DFT results

When FeCu4S4 (I-42m) (+3% uniaxial strain along [001], other dimensions held) is calculated with MACE-MPA-0 (machine-learned potential), the strain energy is 4.183 meV per atom and the uniaxial stress (+ tensile, − compressive) is 2.623 GPa.

When tetragonal Ni<sub>2</sub>CuAl (P4/mmm, no. 123) is calculated with PBEsol, the elastic tensor component C<sub>13</sub> is 163.7 GPa, the elastic tensor component C<sub>33</sub> is 240.8 GPa, the elastic tensor component C<sub>44</sub> is 142.4 GPa, the direction-averaged Drude plasma frequency is 3.895 eV, the intraband plasma frequency ω<sub>p</sub> (E ∥ ab) is 3.358 eV and the ħω_p,c is 4.793 eV.

We ran MS-B86bl on tetragonal BaAuGaSn<sub>2</sub> (I4mm, no. 107) and found that its volume per atom is 26.2 Å3/atom.

When In3Ga2Al2P7 (R3m) is calculated with r2SCAN (remark: without LO-TO splitting), the highest optical phonon frequency at Γ is 463 1/cm.

When MnP-type PdSi (Pnma) (-1.2% biaxial strain in the (100) plane) is calculated with r2SCAN-L (remark: doubtful), the strain energy is 3.346 meV per atom.

We ran PBEsol on rhombohedral SrNiLiGa (R3m, no. 160) (remark: without LO-TO splitting) and found that its highest optical phonon frequency at Γ is 408 1/cm.

When rhombohedral ordered Ge<sub>0.25</sub>Si<sub>0.75</sub> (R-3, no. 148) ((0001) plane strained biaxially by +1%) is calculated with r2SCAN, the volume per atom is 19.3 Å3/atom.

When LaIrSi (P4/nmm) is calculated with PET-OMat-S (machine-learned potential), the ΔH<sub>f</sub> is -0.94 eV atom⁻¹.

When CaMgAgAu (Cm) is calculated with PBEsol, the volume per atom is 21.6 Å3/atom.

We ran BLYP on tetragonal TaIr<sub>2</sub>Cu (I4/mmm, no. 139) ((001) plane strained biaxially by +1.6%) and found that its volume per atom is 15.7 Å3/atom.

When Fe3PdC (Pm-3m) is calculated with N12 (remark: without LO-TO splitting), the highest optical phonon frequency at Γ is 666 1/cm.

We ran SG4 on trigonal sodium hexachlorostannate (P-31m, no. 162) and found that its calculated electronic band gap is 2.42 eV.

We ran rVV10 on ordered Sn0.5Ge0.5S0.25Te0.25Se0.5 (Pm) and found that its hole effective mass (harmonic mean over directions) is 0.511 m₀, its VRH shear modulus G is 13.48 GPa, its isotropic Young's modulus in the Voigt–Reuss–Hill (VRH) scheme is 34.72 GPa, its largest normal-mode wavenumber at the simulation cell's Brillouin-zone center is 232.6 1/cm, its mixing enthalpy with respect to Pm Sn<sub>2</sub>Ge<sub>2</sub>SSe<sub>3</sub> and Pm Sn<sub>2</sub>Ge<sub>2</sub>STe<sub>3</sub> is 0.365 meV per atom and its Poisson's ratio (Hill) is 0.288.

When wurtzite cadmium selenide (-1.5% uniaxial deformation along [11-20]) is calculated with SOGGA, the volume per atom is 27.8 Å3/atom. As measured, unstrained CdSe (P63mc) has a volume of 28.05 Å³/atom (diffraction).

We ran PBEsol on monoclinic Cd<sub>6</sub>Te<sub>5</sub>Se (Cm, no. 8) ((010) plane strained biaxially by +1.5%) and found that its lowest zone-center optical phonon frequency (negative if imaginary) is 26.58 1/cm.

We ran WC on AgCu (Pm-3m) and found that its electronic density of states near the Fermi level (within about 0.2 eV) is 0.281 states/eV per atom, its average electron speed at the Fermi level is 12.88 10⁵ m/s, its VRH shear modulus G is 27.84 GPa, its isotropic Young's modulus in the Voigt–Reuss–Hill (VRH) scheme is 78.08 GPa, its elastic tensor component C<sub>11</sub> is 136.6 GPa and its elastic tensor component C<sub>12</sub> is 131.8 GPa.